Calculated properties

Experiment gives ZrO2 (Pca21) a volume of 11.28 Å³/atom (diffraction).
Q: What does PBEsol give for orthorhombic ZrO2 (Pca2_1)?
A: The mean atomic volume is 11 Å3/atom.

Q: What does PET-MAD-S 1.6 (machine-learned potential) give for monoclinic InGa2Al3P6 (Cm)?
A: The mean atomic volume is 21 Å3/atom.

Measurements on AlN (P63mc) find a volume of 10.43 Å³/atom (diffraction).
Q: What does PBEsol+D3(BJ)-ATM give for zinc-blende AlN?
A: The mean atomic volume is 10 Å3/atom.

Task: estimate the EAM (force field) result for PdAu3 (C2/m).
Answer: mean atomic volume 16 Å3/atom